Within PET-MAD-S 1.6+D3(BJ) (machine-learned potential), Ga4AlP5 (I-4) (remark: without LO-TO splitting) is found to have a top zone-centre optical mode of 433 cm-1. Within WC, Ti₃Ag (#223) (remark: doubtful: the average over energy may be far from the value at the Fermi level itself, and can even change the other way) is found to have an electronic density of states near the Fermi level (within about 0.2 eV) of 1.222 states/eV per atom. Within LAK, Hg3P2 (Pn-3m) is found to have a theoretical Eg of 0.0 eV. Within PBEsol, InGaN₂ (#156) (under biaxial strain of -1% in the (0001) plane) is found to have an energy relative to the unstrained structure of 2.652 meV per atom and a mean biaxial stress (tension positive) of -3.104 GPa. Within SevenNet-l3i5 (machine-learned potential), Pb₂ZrSnO₆ (#107) is found to have an atomic volume of 15 Å3/atom. Within MACE-MPA-0 (machine-learned potential), ScAl₃O₆ (#6) is found to have a bulk modulus B0 of 139 GPa. Within SevenNet-l3i5 (machine-learned potential), SnMo2VS8 (P-6m2) (remark: doubtful: it includes the strain energy of another functional's geometry) is found to have a formation enthalpy of -0.6 eV/atom. Within r²SCAN, wurtzite ZnTe (P63mc) is found to have an atomic volume of 28 Å3/atom. As measured, ZnTe (P63mc) has a volume of 27.59 Å³/atom (diffraction). Bi₂TiAlO₆ (#38) was studied in PBEsol, where its formation enthalpy equals -2.1 eV/atom. Fe₆NbPb₄O₁₆ (#5) was studied in r²SCAN, where its highest spin magnetic moment among all atomic sites equals 3.810 μ_B. Within PBEsol, CdCoO₂ (#115) (uniaxial strain ∥ [110]: +1%) is found to have an average transverse strain of -0.468 %. Within PBE, K₂BiNbO₆ (#225) (P = 2 GPa) is found to have an atomic volume of 14 Å3/atom.